Calculated properties

Formula; Symmetry; Case; Method; Remark; ω_max(Γ) [cm-1]; measured
AsCsZn; P-6m2, hexagonal; -; PET-OMat-S+D3(BJ) (machine-learned potential); without LO-TO splitting; 228; -
SnGeSi4; I-4m2; +1.2% shear strain between [110] and [001]; DFT-PBEsol; without LO-TO splitting; 462; -
CuNb6Ni2Pt3; C2/m, monoclinic; at 20 GPa; DFT-PBEsol; without LO-TO splitting; 309; -
CSn3; P-3m1, trigonal; -; PET-OMAD-S (machine-learned potential); without LO-TO splitting; 559; -
Ag2GaInS4; I-4, tetragonal; -; PET-OMAD-S (machine-learned potential); without LO-TO splitting; 333; -
ordered Ag2S0.5Se0.5; P4mm, tetragonal; -; r2SCAN+D3(BJ); without LO-TO splitting; 278; -
CdSm2Y; P4mm, tetragonal; -; PET-OMat-S (machine-learned potential); without LO-TO splitting; 121; -
rock-salt gallium phosphide; -; -; DFT-r2SCAN; without LO-TO splitting; 128; GaP (F-43m): highest zone-centre phonon 366 cm⁻¹ (300 K, infrared reflectivity)